Relaxed structures from a DFT study of vanadium (V, which isn't a vacancy) on B's site in BN (F-43m)

They can include metastable forms and reference structures, such as a clean host or a free molecule. Learned potentials proposed many of the starting structures, and made any amorphous part.

A periodic cell (B63N64V, charge +2), relaxed in r2SCAN with forces of up to 0.15 eV/Å left:
128
Lattice="-7.2194 0 7.2194 0 7.2194 7.2194 -7.2194 7.2194 0" pbc="T T T"
B -1.859 1.856 0.02
B -3.61 3.608 0.009
B -5.363 5.361 0.02
V -7.219 7.219 0.028
B -3.621 1.812 1.813
B -5.407 3.598 1.813
B -1.814 3.62 1.813
B -3.6 5.406 1.813
B -1.862 0.017 1.859
B -0.019 1.86 1.859
B -7.202 5.357 1.859
B -5.359 7.2 1.858
N -2.709 2.708 2.706
N -4.511 4.51 2.707
N -6.316 6.315 2.71
N -8.124 8.122 2.71
B -3.611 0.007 3.61
B -5.407 1.812 3.598
B -1.814 1.812 3.62
B -7.212 3.608 3.61
B -3.61 3.609 3.61
B -0.009 3.609 3.61
B -9.026 5.412 3.623
B -5.407 5.406 3.619
B -1.814 5.405 3.598
B -7.22 7.218 3.624
B -3.61 7.21 3.61
B -5.414 9.024 3.623
N -4.511 2.708 4.508
N -6.316 4.512 4.51
N -2.709 4.51 4.509
N -8.122 6.316 4.512
N -4.513 6.314 4.511
N -9.926 8.122 4.51
N -6.318 8.12 4.512
N -8.124 9.925 4.51
B -5.364 0.022 5.361
B -3.599 1.812 5.406
B -7.198 1.854 5.361
B -9.024 3.62 5.414
B -5.407 3.619 5.405
B -1.814 3.598 5.406
B -10.818 5.414 5.414
B -7.218 5.416 5.417
B -3.621 5.405 5.407
B -0.022 5.363 5.361
B -9.022 7.22 5.417
B -5.418 7.216 5.417
B -1.856 7.196 5.361
B -7.222 9.02 5.417
B -3.622 9.023 5.414
B -5.415 10.817 5.415
N -6.315 2.713 6.312
N -8.122 4.512 6.315
N -4.514 4.511 6.313
N -9.926 6.316 6.316
N -6.318 6.316 6.315
N -2.715 6.313 6.312
N -11.725 8.124 6.312
N -8.122 8.12 6.315
N -4.514 8.12 6.315
N -9.926 9.925 6.313
N -6.318 9.924 6.315
N -8.125 11.724 6.312
B -5.36 1.859 7.198
B -7.219 3.623 7.218
B -3.61 3.609 7.21
B -9.021 5.417 7.221
B -5.418 5.417 7.216
B -1.861 5.359 7.198
B -10.814 7.22 7.218
B -7.22 7.219 7.219
B -3.625 7.217 7.218
B -9.022 9.021 7.216
B -5.418 9.02 7.221
B -7.221 10.814 7.218
N -8.125 2.712 8.122
N -9.927 4.512 8.121
N -6.317 4.513 8.119
N -11.725 6.314 8.122
N -8.122 6.316 8.12
N -4.514 6.316 8.12
N -9.925 8.121 8.12
N -6.318 8.121 8.119
N -2.714 8.123 8.122
N -11.715 9.943 8.122
N -8.122 9.924 8.119
N -4.513 9.925 8.121
N -9.944 11.713 8.123
N -6.316 11.725 8.123
N -13.414 8.241 8.23
N -8.245 13.416 8.229
B -5.413 3.623 9.025
B -7.222 5.417 9.021
B -3.624 5.412 9.025
B -9.022 7.216 9.021
B -5.418 7.221 9.021
B -10.816 9.025 9.025
B -7.218 9.02 9.02
B -9.026 10.814 9.025
N -8.123 4.511 9.924
N -9.927 6.315 9.924
N -6.318 6.316 9.923
N -11.715 8.123 9.941
N -8.122 8.121 9.923
N -4.513 8.122 9.924
N -13.534 9.942 9.941
N -9.926 9.925 9.926
N -6.316 9.926 9.924
N -11.732 11.731 9.926
N -8.124 11.714 9.941
N -9.944 13.533 9.942
B -5.415 5.414 10.817
B -7.22 7.218 10.813
B -9.025 9.023 10.817
B -10.829 10.828 10.829
N -8.126 6.312 11.721
N -9.941 8.121 11.716
N -6.314 8.124 11.72
N -11.732 9.927 11.731
N -8.123 9.938 11.716
N -13.535 11.717 11.716
N -9.927 11.73 11.731
N -11.719 13.534 11.716
N -8.22 8.215 13.425
N -13.438 13.44 13.425
N -9.939 9.938 13.533
N -11.719 11.719 13.533

A periodic cell (B63N64V, atomic moments summing to 1.9 μB), relaxed in r2SCAN with forces of up to 0.14 eV/Å left:
128
Lattice="-7.2194 0 7.2194 0 7.2194 7.2194 -7.2194 7.2194 0" pbc="T T T"
V -7.22 7.219 0.012
B -1.806 3.61 1.805
B -3.608 5.413 1.805
N -2.707 2.706 2.705
N -4.513 4.511 2.705
N -6.32 6.318 2.707
N -8.12 8.118 2.707
B -1.806 1.805 3.611
B -3.61 3.609 3.609
B -9.028 5.409 3.619
B -5.414 5.413 3.611
B -1.806 5.413 3.607
B -7.22 7.218 3.611
B -3.61 7.22 3.61
B -5.411 9.027 3.619
B -7.218 10.828 3.61
N -4.513 2.706 4.51
N -6.317 4.512 4.511
N -2.708 4.511 4.511
N -8.123 6.316 4.512
N -4.513 6.315 4.511
N -9.926 8.122 4.511
N -6.317 8.121 4.512
N -8.123 9.925 4.511
B -3.608 1.805 5.414
B -9.028 3.617 5.411
B -5.415 3.611 5.414
B -1.806 3.607 5.414
B -10.822 5.41 5.411
B -7.219 5.414 5.415
B -3.612 5.413 5.414
B -9.024 7.219 5.415
B -5.416 7.218 5.415
B -7.22 9.023 5.415
B -3.618 9.027 5.411
B -5.411 10.82 5.411
N -6.32 2.708 6.317
N -8.123 4.513 6.315
N -4.514 4.512 6.314
N -9.926 6.316 6.315
N -6.318 6.316 6.316
N -2.71 6.318 6.317
N -11.729 8.119 6.317
N -8.122 8.12 6.316
N -4.514 8.121 6.315
N -9.926 9.925 6.314
N -6.317 9.924 6.315
N -8.12 11.728 6.317
B -7.219 3.61 7.219
B -3.61 3.609 7.22
B -9.024 5.414 7.22
B -5.416 5.414 7.219
B -10.828 7.219 7.219
B -7.22 7.218 7.219
B -3.612 7.218 7.219
B -9.024 9.023 7.219
B -5.415 9.022 7.22
B -12.598 9.059 7.237
B -7.22 10.826 7.219
B -3.61 10.828 7.217
B -9.061 12.597 7.237
N -8.12 2.709 8.117
N -9.926 4.512 8.121
N -6.317 4.512 8.12
N -11.729 6.318 8.118
N -8.122 6.316 8.12
N -4.514 6.315 8.12
N -9.926 8.121 8.12
N -6.318 8.12 8.12
N -2.71 8.119 8.118
N -8.123 9.925 8.121
N -4.513 9.925 8.12
N -11.707 9.951 8.123
N -9.953 11.705 8.123
N -6.32 11.728 8.117
N -13.387 8.27 8.268
N -8.271 13.387 8.267
B -5.411 3.618 9.028
B -7.22 5.414 9.024
B -3.619 5.41 9.028
B -9.024 7.218 9.023
B -5.415 7.219 9.024
B -10.82 9.027 9.029
B -7.22 9.023 9.024
B -3.612 9.023 9.024
B -9.029 10.819 9.028
B -5.415 10.826 9.024
B -12.597 7.238 9.061
B -14.419 9.061 9.061
B -7.24 12.595 9.061
B -9.063 14.418 9.061
N -8.123 4.512 9.924
N -9.926 6.315 9.924
N -6.317 6.316 9.924
N -8.123 8.121 9.924
N -4.514 8.122 9.924
N -9.927 9.926 9.926
N -6.317 9.925 9.924
N -11.732 11.73 9.926
N -11.706 8.123 9.95
N -13.535 9.951 9.95
N -8.124 11.705 9.95
N -9.953 13.533 9.951
B -5.411 5.41 10.821
B -7.22 7.218 10.827
B -9.028 9.027 10.821
B -5.415 9.024 10.827
B -10.83 10.828 10.829
B -7.221 10.828 10.829
B -10.83 14.436 10.829
N -8.121 6.318 11.726
N -9.951 8.123 11.706
N -6.319 8.119 11.726
N -11.732 9.926 11.73
N -8.125 9.95 11.706
N -13.535 11.707 11.706
N -9.928 11.73 11.73
N -11.708 13.533 11.706
B -9.059 7.238 12.598
B -7.24 9.058 12.598
B -14.419 12.598 12.598
B -12.6 14.418 12.598
N -8.266 8.264 13.39
N -13.393 13.392 13.39
N -9.951 9.95 13.533
N -11.708 11.706 13.533
B -9.061 9.06 14.416
B -12.598 12.596 14.416

A periodic cell (B63N64V, charge -2, atomic moments summing to 3 μB), relaxed in r2SCAN with forces of up to 0.44 eV/Å left:
128
Lattice="-7.2194 0 7.2194 0 7.2194 7.2194 -7.2194 7.2194 0" pbc="T T T"
N -2.707 2.705 2.706
N -4.514 4.512 2.705
N -6.321 6.32 2.706
N -8.118 8.117 2.706
B -3.611 3.609 3.609
B -5.422 5.419 3.605
B -7.22 7.218 3.605
B -9.018 9.017 3.605
N -4.513 2.705 4.511
N -6.317 4.513 4.509
N -2.708 4.511 4.511
N -8.123 6.316 4.513
N -4.515 6.315 4.507
N -9.925 8.122 4.507
N -6.317 8.121 4.512
N -8.123 9.923 4.509
B -5.42 3.608 5.419
B -7.22 5.412 5.412
B -3.612 5.419 5.418
B -9.027 7.219 5.412
B -5.413 7.218 5.412
B -10.828 9.018 5.419
B -7.22 9.024 5.412
B -9.018 10.828 5.419
N -6.32 2.716 6.315
N -8.123 4.513 6.314
N -4.513 4.511 6.312
N -9.925 6.315 6.314
N -6.317 6.316 6.316
N -2.72 6.318 6.315
N -11.722 8.118 6.314
N -8.122 8.12 6.316
N -4.516 8.122 6.314
N -9.926 9.926 6.311
N -6.316 9.923 6.313
N -8.119 11.72 6.315
B -7.219 3.606 7.219
B -9.027 5.412 7.218
B -5.412 5.41 7.219
B -10.832 7.219 7.22
B -7.22 7.218 7.22
B -3.609 7.219 7.219
B -12.61 9.047 7.244
B -9.028 9.027 7.219
B -5.414 9.025 7.219
B -10.829 10.828 7.223
B -7.22 10.83 7.22
B -9.046 12.612 7.242
N -8.119 2.717 8.12
N -9.925 4.512 8.122
N -6.316 4.514 8.122
N -11.72 6.318 8.121
N -8.123 6.317 8.12
N -4.515 6.315 8.122
N -9.924 8.122 8.122
N -6.318 8.12 8.12
N -2.719 8.118 8.12
N -8.124 9.923 8.122
N -4.514 9.925 8.122
N -11.7 9.958 8.121
N -9.958 11.7 8.12
N -6.32 11.72 8.12
N -13.356 8.301 8.281
N -8.303 13.356 8.281
B -9.02 3.608 9.023
B -10.828 5.418 9.023
B -7.22 5.412 9.028
B -12.614 7.249 9.037
B -9.027 7.219 9.029
B -5.412 7.218 9.029
B -14.407 9.044 9.038
B -10.827 9.03 9.03
B -7.22 9.025 9.028
B -3.611 9.019 9.023
B -12.627 10.83 9.03
B -9.032 10.825 9.029
B -5.421 10.827 9.023
B -10.833 12.626 9.03
B -7.252 12.613 9.039
B -9.045 14.407 9.039
N -8.123 4.513 9.925
N -9.925 6.314 9.926
N -6.317 6.315 9.924
N -8.122 8.122 9.924
N -4.514 8.122 9.926
N -9.928 9.926 9.925
N -6.317 9.924 9.926
N -11.732 11.73 9.925
N -11.704 8.122 9.956
N -13.536 9.954 9.955
N -8.125 11.703 9.954
N -9.954 13.533 9.954
B -9.02 5.417 10.833
B -10.829 7.226 10.829
B -7.22 7.218 10.836
B -12.63 9.028 10.832
B -9.031 9.028 10.823
B -5.42 9.019 10.833
B -14.432 10.828 10.83
B -10.83 10.828 10.83
B -7.228 10.829 10.829
B -12.629 12.628 10.824
B -9.029 12.629 10.833
B -10.829 14.429 10.829
N -8.119 6.319 11.729
N -9.955 8.124 11.701
N -6.321 8.119 11.732
N -11.733 9.926 11.729
N -8.127 9.954 11.699
N -13.534 11.703 11.7
N -9.927 11.73 11.729
N -11.703 13.531 11.7
B -9.05 7.25 12.622
B -10.834 9.031 12.631
B -7.256 9.051 12.62
B -12.627 10.824 12.631
B -9.033 10.832 12.631
B -14.406 12.608 12.621
B -10.825 12.625 12.631
B -12.607 14.404 12.619
N -8.315 8.313 13.372
N -13.345 13.345 13.372
N -9.961 9.959 13.536
N -11.699 11.697 13.537
V -7.221 7.219 14.419
B -9.049 9.048 14.418
B -10.83 10.828 14.432
B -12.61 12.61 14.418

A periodic cell (B63N64V, charge -4, atomic moments summing to 2.1 μB), relaxed in r2SCAN with forces of up to 0.50 eV/Å left:
128
Lattice="-7.2194 0 7.2194 0 7.2194 7.2194 -7.2194 7.2194 0" pbc="T T T"
N -2.707 2.704 2.704
N -4.513 4.511 2.704
N -6.318 6.319 2.716
N -8.119 8.117 2.711
B -3.61 3.609 3.607
B -5.42 5.417 3.609
B -7.22 7.22 3.61
B -9.018 9.015 3.608
N -4.513 2.705 4.51
N -6.316 4.511 4.511
N -2.708 4.51 4.51
N -8.125 6.314 4.512
N -4.514 6.315 4.51
N -9.927 8.12 4.51
N -6.316 8.123 4.511
N -8.122 9.923 4.51
B -5.418 3.61 5.423
B -7.221 5.41 5.411
B -3.611 5.417 5.421
B -9.027 7.22 5.412
B -5.412 7.221 5.412
B -10.83 9.016 5.422
B -7.219 9.023 5.411
B -9.019 10.828 5.422
N -6.319 2.72 6.315
N -8.125 4.514 6.312
N -4.512 4.511 6.314
N -9.925 6.314 6.313
N -6.317 6.316 6.315
N -2.722 6.317 6.315
N -11.723 8.119 6.316
N -8.122 8.121 6.316
N -4.515 8.123 6.313
N -9.927 9.925 6.313
N -6.315 9.923 6.313
N -8.121 11.714 6.316
B -7.222 3.61 7.22
B -9.027 5.41 7.218
B -5.409 5.407 7.221
B -10.831 7.219 7.22
B -7.22 7.22 7.22
B -3.61 7.22 7.219
V -0.011 7.219 7.215
B -12.617 9.043 7.246
B -9.03 9.026 7.22
B -5.413 9.023 7.218
B -10.829 10.829 7.224
B -7.218 10.828 7.22
B -9.036 12.619 7.241
N -8.121 2.719 8.118
N -9.926 4.511 8.12
N -6.315 4.513 8.122
N -11.718 6.318 8.119
N -8.122 6.316 8.119
N -4.514 6.314 8.122
N -9.926 8.123 8.122
N -6.318 8.12 8.12
N -2.716 8.118 8.117
N -8.125 9.923 8.122
N -4.513 9.923 8.12
N -11.7 9.955 8.122
N -9.957 11.702 8.119
N -6.318 11.716 8.119
N -13.357 8.309 8.291
N -8.296 13.353 8.289
B -9.017 3.611 9.022
B -10.828 5.418 9.021
B -7.22 5.408 9.029
B -12.627 7.243 9.028
B -9.028 7.22 9.029
B -5.41 7.219 9.029
B -14.416 9.039 9.035
B -10.828 9.029 9.032
B -7.221 9.025 9.029
B -3.611 9.014 9.021
B -12.626 10.831 9.031
B -9.032 10.829 9.03
B -5.42 10.826 9.022
B -10.832 12.622 9.029
B -7.24 12.622 9.033
B -9.036 14.411 9.035
N -8.123 4.511 9.924
N -9.927 6.315 9.923
N -6.316 6.314 9.923
N -8.124 8.123 9.923
N -4.513 8.12 9.924
N -9.927 9.926 9.926
N -6.316 9.923 9.925
N -11.731 11.73 9.926
N -11.706 8.12 9.953
N -13.535 9.954 9.957
N -8.121 11.703 9.954
N -9.955 13.532 9.955
B -9.02 5.416 10.829
B -10.831 7.227 10.83
B -7.22 7.22 10.831
B -12.628 9.027 10.831
B -9.031 9.027 10.827
B -5.418 9.016 10.83
B -14.432 10.829 10.831
B -10.83 10.829 10.831
B -7.227 10.831 10.829
B -12.631 12.625 10.827
B -9.028 12.625 10.83
B -10.829 14.43 10.831
N -8.121 6.318 11.717
N -9.956 8.12 11.701
N -6.319 8.119 11.725
N -11.732 9.927 11.73
N -8.124 9.957 11.697
N -13.538 11.703 11.702
N -9.928 11.73 11.729
N -11.704 13.531 11.701
B -9.036 7.244 12.628
B -10.833 9.028 12.63
B -7.249 9.049 12.619
B -12.628 10.828 12.631
B -9.032 10.832 12.63
B -14.418 12.619 12.627
B -10.828 12.622 12.633
B -12.613 14.408 12.621
N -8.308 8.317 13.356
N -13.357 13.352 13.365
N -9.961 9.958 13.535
N -11.703 11.7 13.538
B -9.036 9.039 14.416
B -10.831 10.83 14.428
B -12.627 12.626 14.419

A periodic cell (B63N64V, charge -4, atomic moments summing to 3 μB), relaxed in r2SCAN with forces of up to 0.45 eV/Å left:
128
Lattice="-7.2194 0 7.2194 0 7.2194 7.2194 -7.2194 7.2194 0" pbc="T T T"
V -7.22 7.218 0.009
N -2.707 2.705 2.703
N -4.514 4.512 2.702
N -6.318 6.317 2.718
N -8.121 8.119 2.718
B -3.611 3.609 3.607
B -5.421 5.42 3.609
B -7.22 7.218 3.608
B -9.018 9.017 3.609
N -4.512 2.707 4.51
N -6.316 4.511 4.51
N -2.708 4.511 4.51
N -8.124 6.314 4.512
N -4.512 6.316 4.511
N -9.927 8.121 4.51
N -6.316 8.123 4.512
N -8.123 9.925 4.511
B -5.42 3.608 5.423
B -7.221 5.41 5.411
B -3.609 5.419 5.423
B -9.029 7.218 5.412
B -5.411 7.22 5.412
B -10.831 9.018 5.423
B -7.219 9.026 5.411
B -9.02 10.829 5.424
N -6.318 2.722 6.316
N -8.125 4.514 6.312
N -4.513 4.512 6.313
N -9.925 6.314 6.313
N -6.318 6.316 6.314
N -2.719 6.317 6.317
N -11.721 8.119 6.316
N -8.122 8.12 6.315
N -4.514 8.123 6.313
N -9.927 9.925 6.313
N -6.315 9.923 6.312
N -8.12 11.715 6.316
B -7.221 3.608 7.219
B -9.028 5.411 7.218
B -5.41 5.41 7.22
B -10.832 7.218 7.219
B -7.22 7.218 7.219
B -3.608 7.219 7.219
B -12.622 9.039 7.244
B -9.03 9.027 7.22
B -5.413 9.026 7.217
B -10.83 10.828 7.225
B -7.218 10.829 7.22
B -9.037 12.616 7.245
N -8.12 2.721 8.117
N -9.928 4.512 8.12
N -6.315 4.514 8.122
N -11.721 6.318 8.117
N -8.122 6.317 8.12
N -4.515 6.314 8.121
N -9.926 8.123 8.121
N -6.318 8.12 8.12
N -2.719 8.118 8.117
N -8.125 9.922 8.122
N -4.512 9.925 8.119
N -11.701 9.955 8.121
N -9.959 11.7 8.121
N -6.319 11.716 8.117
N -13.352 8.313 8.305
N -8.307 13.342 8.305
B -9.018 3.61 9.02
B -10.829 5.421 9.02
B -7.219 5.409 9.029
B -12.629 7.243 9.032
B -9.03 7.219 9.029
B -5.41 7.218 9.029
B -14.417 9.033 9.033
B -10.828 9.031 9.032
B -7.221 9.028 9.03
B -3.61 9.017 9.019
B -12.627 10.829 9.033
B -9.031 10.826 9.033
B -5.422 10.827 9.019
B -10.832 12.626 9.032
B -7.242 12.623 9.033
B -9.029 14.413 9.032
N -8.124 4.511 9.924
N -9.928 6.316 9.925
N -6.315 6.313 9.922
N -8.125 8.123 9.922
N -4.511 8.121 9.924
N -9.928 9.926 9.926
N -6.316 9.926 9.925
N -11.732 11.73 9.927
N -11.703 8.123 9.954
N -13.537 9.955 9.956
N -8.123 11.701 9.956
N -9.956 13.534 9.954
B -9.02 5.419 10.828
B -10.83 7.228 10.829
B -7.219 7.218 10.831
B -12.629 9.03 10.829
B -9.029 9.03 10.828
B -5.42 9.018 10.828
B -14.431 10.827 10.829
B -10.83 10.828 10.831
B -7.229 10.829 10.83
B -12.63 12.627 10.829
B -9.03 12.626 10.829
B -10.829 14.428 10.829
N -8.122 6.318 11.716
N -9.956 8.122 11.701
N -6.318 8.12 11.716
N -11.732 9.926 11.73
N -8.121 9.956 11.7
N -13.538 11.699 11.699
N -9.928 11.73 11.731
N -11.703 13.535 11.701
B -9.033 7.245 12.625
B -10.83 9.03 12.631
B -7.246 9.036 12.624
B -12.628 10.828 12.63
B -9.031 10.828 12.63
B -14.413 12.62 12.623
B -10.83 12.626 12.631
B -12.627 14.41 12.625
N -8.301 8.306 13.349
N -13.36 13.35 13.35
N -9.956 9.954 13.537
N -11.702 11.701 13.537
B -9.025 9.027 14.414
B -10.829 10.828 14.426
B -12.634 12.629 14.413

A periodic cell (B63N64V, charge -3, atomic moments summing to 3.4 μB), relaxed in r2SCAN with forces of up to 0.32 eV/Å left:
128
Lattice="-7.2194 0 7.2194 0 7.2194 7.2194 -7.2194 7.2194 0" pbc="T T T"
V -7.22 7.219 0.008
N -2.707 2.705 2.705
N -4.514 4.513 2.704
N -6.319 6.318 2.717
N -8.12 8.119 2.717
B -3.611 3.609 3.608
B -5.422 5.42 3.609
B -7.22 7.218 3.607
B -9.018 9.016 3.609
N -4.513 2.706 4.511
N -6.317 4.511 4.511
N -2.707 4.511 4.51
N -8.125 6.314 4.511
N -4.514 6.316 4.51
N -9.926 8.121 4.51
N -6.315 8.123 4.511
N -8.122 9.925 4.51
B -5.42 3.608 5.422
B -7.221 5.411 5.412
B -3.61 5.419 5.421
B -9.027 7.217 5.412
B -5.412 7.22 5.411
B -10.83 9.018 5.422
B -7.219 9.025 5.411
B -9.019 10.829 5.422
N -6.318 2.718 6.316
N -8.123 4.513 6.313
N -4.512 4.511 6.314
N -9.925 6.315 6.313
N -6.317 6.316 6.316
N -2.72 6.316 6.316
N -11.721 8.12 6.316
N -8.122 8.121 6.316
N -4.515 8.122 6.314
N -9.927 9.926 6.313
N -6.316 9.923 6.313
N -8.121 11.719 6.316
B -7.219 3.606 7.219
B -9.028 5.411 7.217
B -5.41 5.409 7.22
B -10.833 7.219 7.219
B -7.22 7.218 7.219
B -3.607 7.218 7.219
B -12.62 9.037 7.247
B -9.03 9.028 7.22
B -5.412 9.026 7.217
B -10.829 10.828 7.227
B -7.22 10.831 7.22
B -9.038 12.619 7.246
N -8.12 2.719 8.117
N -9.926 4.511 8.12
N -6.315 4.514 8.122
N -11.719 6.318 8.118
N -8.122 6.316 8.119
N -4.515 6.314 8.122
N -9.925 8.123 8.122
N -6.318 8.12 8.119
N -2.721 8.119 8.118
N -8.125 9.923 8.122
N -4.513 9.925 8.12
N -11.702 9.956 8.121
N -9.957 11.701 8.121
N -6.32 11.718 8.117
N -13.354 8.304 8.303
N -8.306 13.351 8.304
B -9.018 3.609 9.02
B -10.829 5.42 9.02
B -7.218 5.41 9.028
B -12.626 7.244 9.034
B -9.028 7.22 9.028
B -5.412 7.217 9.028
B -14.414 9.032 9.034
B -10.829 9.029 9.032
B -7.221 9.027 9.028
B -3.61 9.017 9.02
B -12.628 10.829 9.032
B -9.031 10.827 9.032
B -5.421 10.828 9.02
B -10.831 12.627 9.032
B -7.245 12.624 9.035
B -9.033 14.413 9.034
N -8.123 4.511 9.924
N -9.927 6.316 9.924
N -6.315 6.314 9.923
N -8.124 8.123 9.923
N -4.513 8.121 9.924
N -9.928 9.926 9.925
N -6.317 9.925 9.924
N -11.732 11.73 9.926
N -11.701 8.12 9.956
N -13.538 9.956 9.955
N -8.123 11.7 9.955
N -9.957 13.536 9.955
B -9.019 5.42 10.829
B -10.829 7.227 10.83
B -7.22 7.218 10.832
B -12.628 9.03 10.829
B -9.031 9.029 10.828
B -5.421 9.017 10.829
B -14.43 10.828 10.83
B -10.83 10.828 10.829
B -7.23 10.828 10.83
B -12.629 12.627 10.828
B -9.031 12.627 10.829
B -10.829 14.428 10.83
N -8.121 6.317 11.718
N -9.957 8.121 11.701
N -6.319 8.12 11.718
N -11.731 9.927 11.73
N -8.123 9.956 11.7
N -13.536 11.7 11.701
N -9.928 11.729 11.73
N -11.702 13.535 11.7
B -9.037 7.246 12.622
B -10.831 9.029 12.63
B -7.248 9.035 12.622
B -12.628 10.826 12.63
B -9.031 10.83 12.63
B -14.411 12.621 12.622
B -10.828 12.627 12.63
B -12.622 14.409 12.622
N -8.304 8.302 13.349
N -13.355 13.354 13.349
N -9.957 9.955 13.535
N -11.702 11.701 13.535
B -9.03 9.028 14.412
B -10.829 10.828 14.427
B -12.628 12.628 14.412

A periodic cell (B63N64V, charge -1, atomic moments summing to 2.5 μB), relaxed in r2SCAN with forces of up to 0.43 eV/Å left:
128
Lattice="-7.2194 0 7.2194 0 7.2194 7.2194 -7.2194 7.2194 0" pbc="T T T"
N -2.708 2.707 2.708
N -4.513 4.511 2.707
N -6.32 6.319 2.707
N -8.119 8.117 2.708
B -5.418 1.8 3.616
B -3.611 3.609 3.612
B -5.419 5.418 3.609
B -1.802 5.417 3.616
B -7.22 7.218 3.607
B -3.614 7.224 3.609
B -9.02 9.019 3.609
B -5.412 9.027 3.614
N -4.514 2.706 4.514
N -6.316 4.513 4.511
N -2.707 4.511 4.514
N -8.123 6.315 4.513
N -4.514 6.315 4.511
N -9.926 8.122 4.511
N -6.317 8.122 4.513
N -8.124 9.924 4.511
B -5.419 3.61 5.417
B -7.22 5.413 5.414
B -3.609 5.417 5.416
B -9.025 7.218 5.414
B -5.414 7.219 5.414
B -10.83 9.019 5.417
B -7.22 9.023 5.414
B -9.021 10.827 5.417
N -6.321 2.71 6.317
N -8.124 4.514 6.315
N -4.513 4.513 6.314
N -9.925 6.315 6.315
N -6.318 6.317 6.317
N -2.709 6.321 6.318
N -11.731 8.116 6.317
N -8.122 8.12 6.317
N -4.515 8.122 6.315
N -9.927 9.925 6.314
N -6.316 9.923 6.315
N -8.118 11.727 6.317
B -7.223 3.608 7.222
B -9.027 5.412 7.222
B -5.414 5.413 7.221
B -10.832 7.216 7.222
B -7.22 7.218 7.222
B -3.608 7.221 7.222
B -9.026 9.024 7.221
B -5.413 9.025 7.222
B -10.829 10.828 7.225
B -7.217 10.829 7.223
B -3.61 10.828 7.217
B -12.605 9.055 7.252
B -9.054 12.601 7.252
N -8.122 2.717 8.121
N -9.926 4.513 8.126
N -6.317 4.513 8.122
N -11.724 6.317 8.12
N -8.122 6.316 8.122
N -4.514 6.315 8.122
N -9.925 8.121 8.122
N -6.318 8.12 8.122
N -2.716 8.12 8.12
N -8.123 9.923 8.122
N -4.513 9.924 8.125
N -11.704 9.954 8.123
N -9.955 11.703 8.123
N -6.318 11.72 8.12
N -13.382 8.281 8.27
N -8.277 13.375 8.27
B -9.022 3.611 9.024
B -10.828 5.417 9.024
B -7.221 5.413 9.027
B -12.614 7.244 9.041
B -9.026 7.218 9.027
B -5.413 7.219 9.027
B -14.414 9.045 9.04
B -10.825 9.027 9.029
B -7.219 9.024 9.028
B -3.611 9.02 9.024
B -12.631 10.833 9.03
B -9.028 10.823 9.031
B -5.418 10.826 9.024
B -10.834 12.629 9.03
B -7.245 12.611 9.04
B -9.045 14.412 9.041
N -8.124 4.514 9.928
N -9.925 6.314 9.928
N -6.317 6.315 9.926
N -8.123 8.121 9.926
N -4.515 8.122 9.928
N -9.929 9.927 9.924
N -6.316 9.923 9.928
N -11.731 11.729 9.925
N -11.708 8.121 9.951
N -13.538 9.95 9.951
N -8.122 11.706 9.951
N -9.951 13.535 9.95
B -7.22 7.218 10.836
B -9.031 9.031 10.822
B -14.434 10.825 10.828
B -10.83 10.828 10.831
B -7.226 10.832 10.828
B -12.628 12.625 10.822
B -9.028 12.629 10.834
B -10.826 14.432 10.828
N -8.119 6.32 11.736
N -9.959 8.127 11.698
N -6.321 8.117 11.737
N -11.733 9.925 11.728
N -8.128 9.959 11.698
N -13.532 11.698 11.698
N -9.926 11.731 11.729
N -11.7 13.529 11.698
B -9.065 7.257 12.601
B -10.837 9.033 12.632
B -7.258 9.065 12.602
B -12.625 10.821 12.632
B -9.035 10.835 12.632
B -14.402 12.591 12.602
B -10.822 12.623 12.632
B -12.595 14.399 12.601
N -8.313 8.317 13.364
N -13.347 13.339 13.364
N -9.962 9.96 13.538
N -11.698 11.696 13.538
V -7.22 7.218 14.375
B -9.052 9.053 14.422
B -12.607 12.603 14.422
